formula, symmetry, system, functional, calculated energy gap [eV], measured
YSc2P3, P4/mmm, -, PBEsol, 0.00, -
BaAl2ZrO6, I-42m, -, HSE06@PBE, 4.75, -
SOD-magnesium monoxide, -, -, LDA, 2.88, "MgO (rock-salt, Fm-3m): band gap 7.8 eV (approximate)"
monoclinic silver orthothioarsenite, C2/c, uniaxial strain ∥ [001]: -3%, mBJ, 2.30, "unstrained Ag3AsS3 (proustite, R3c): band gap 1.85 eV (powder, diffuse reflectance spectroscopy)"
In6AlAs7, I-4m2, -, PBE0, 1.25, -
orthorhombic tin(IV) oxide, Pna21, -, HSE06@PBE, 3.70, "SnO2 (rutile, P42/mnm): band gap 3.8 eV (powder, UV-vis-NIR diffuse reflectance)"
tetragonal FeCuCa2O4, P4/mmm, -, r²SCAN, 0.00, -
PtNiSi2, Pmn21, -, LDA, 0.00, -